With r2SCAN+rVV10, we obtain for C18H10BF2N3 [P-1, No. 2] an atomic volume of 9.6 Å^3/atom.
With r2SCAN+rVV10, we obtain for BiTaS4 [C2/m, No. 12] an atomic volume of 23.6 Å^3/atom.
Calculations on Na2MnP2O7 [P1, No. 1] with r2SCAN+U yield an atomic volume of 12.6 Å^3/atom.
With r²SCAN, we obtain for ScZr7 [Fm-3m, No. 225] an atomic volume of 23.4 Å^3/atom.
Calculations on EuOF [P4/nmm, No. 129] with r²SCAN yield an atomic volume of 14.2 Å^3/atom.
Calculations on HfNi15Sb4 [P4/mmm, No. 123] with r²SCAN yield an atomic volume of 12.6 Å^3/atom.
Calculations on KPb2IrO6 [Pnnm, No. 58] with r²SCAN yield an atomic volume of 15.0 Å^3/atom.
Calculations on La2ZnMnO6 [R-3, No. 148] with r2SCAN+U yield an atomic volume of 11.8 Å^3/atom.
With r²SCAN, we obtain for CePaSe2 [R-3m, No. 166] an atomic volume of 25.8 Å^3/atom.
With r2SCAN+rVV10, we obtain for BaAs2P [C2/m, No. 12] an atomic volume of 26.7 Å^3/atom.
With r²SCAN, we obtain for LiBiPt2O4 [P4/nmm, No. 129] an atomic volume of 13.0 Å^3/atom.
With r²SCAN, we obtain for SrHg2F8 [I422, No. 97] an atomic volume of 16.6 Å^3/atom.
With r²SCAN, we obtain for YUPu2N4 [P2/m, No. 10] an atomic volume of 15.0 Å^3/atom.
With r2SCAN+U, we obtain for CsBa2Ti2F11 [I-4m2, No. 119] an atomic volume of 17.9 Å^3/atom.
With r²SCAN, we obtain for V6Mo3Mn [P2_1/m, No. 11] an atomic volume of 13.8 Å^3/atom.
With r²SCAN, we obtain for ZrTi12Sn3 [Pmmm, No. 47] an atomic volume of 18.3 Å^3/atom.
With r²SCAN, we obtain for Rh2IrPt2 [Immm] an atomic volume of 14.4 Å^3/atom.
Calculations on Dy2Pd2In [P4/mbm, No. 127] with r²SCAN yield an atomic volume of 21.7 Å^3/atom.
With r2SCAN+rVV10, we obtain for RbTlGeS3 [C2/m, No. 12] an atomic volume of 28.3 Å^3/atom.
Calculations on K2Cu3RhF12 [P-1] with r2SCAN+U yield an atomic volume of 14.8 Å^3/atom.
Experimentally, C10H8N2O4 (P21) has a volume of 9.71 Å³/atom (120 K, diffraction). Calculations on C10H8N2O4 [P2_1, No. 4] with r2SCAN+rVV10 yield an atomic volume of 9.3 Å^3/atom.
With r²SCAN, we obtain for V12Si3P [Pmmm] an atomic volume of 12.6 Å^3/atom.
In the lab, WN (P-6m2) shows a volume of 10.23 Å³/atom (diffraction). With r²SCAN, we obtain for WN [Pnma, No. 62] an atomic volume of 10.2 Å^3/atom.
With r²SCAN, we obtain for Rb2Sc(IO3)6 [R-3, No. 148] an atomic volume of 16.5 Å^3/atom.